First-principles data

We ran GGA-PBEsol on Ni3Pd [No. 139] (non-spin-polarized) and found that its density of states within about 0.4 eV of the Fermi energy is 2.269 states/eV per atom and its total energy relative to the FM-initialised calculation is 63.94 meV per Ni atom. When C6H3I2NSe3 [P-1] (-1.5% uniaxial strain along [010]) is calculated with rVV10, the theoretical lowest direct band-gap energy E_dir is 0.284 eV. When ZrTeSe4 [No. 12] is calculated with PET-MAD-S 1.6+D3(BJ) (machine-learned potential), the Voigt–Reuss–Hill shear modulus is 18.05 GPa, the E_VRH is 44.91 GPa and the Poisson's ratio from the Hill-averaged bulk and shear moduli is 0.244. We ran PET-OMat-S (machine-learned potential) on TaPdNi2 [No. 123] and found that its lowest zone-centre optic mode frequency (negative when imaginary) is 75.25 cm⁻¹. When CdCoAl4O8 [No. 216] is calculated with PBEsol+DMFT, the maximum PM-phase persistent d-shell moment is 2.879 μ_B and the largest instantaneous d-shell magnetic moment is 2.900 μ_B. In experiments on LaC2 (I4/mmm), the volume is 16.95 Å³/atom (diffraction). When LaC2 [No. 12] is calculated with HSE, the volume per atom is 16 Å^3/atom. When C26H18Se2 [No. 2] (0.5 GPa) is calculated with rVV10 (remark: doubtful: the cell isn't fully relaxed; without LO-TO splitting), the highest Γ-point phonon frequency is 3139 cm⁻¹. When Y2PdMn3In4 [P-4m2] is calculated with HSE12, the theoretical band gap Eg is 0.0 eV.